monoclinic tungsten(VI) oxide (space group P2<sub>1</sub>/c), structure from r2SCAN relaxation / PBE0 / theoretical smallest direct band-gap energy E<sub>g</sub>,dir 3.67 eV [expt.: smallest direct gap 3.5 eV (direct optical gap, photoelectrochemical)]
MoOCl2 (space group C2/m) / HSE06+D3 / cell length a 12.710 Å / lattice parameter b 3.741 Å / c lattice constant 6.511 Å / β angle 105.59 ° [expt.: a = 12.721, b = 3.755, c = 6.524 Å (monoclinic NbOCl2-type layered, on the paper's own axes)]
pyrite-type manganese diselenide / LAK / spin moment of manganese 4.45 μ_B [expt.: ordered moment 5 μB (pyrite, for Mn)]
Ho-Ir compound HoIr (space group Pm-3m) / r2SCAN0 / atomic volume 19 Å³ per atom [expt.: volume 19.36 Å³/atom (diffraction)]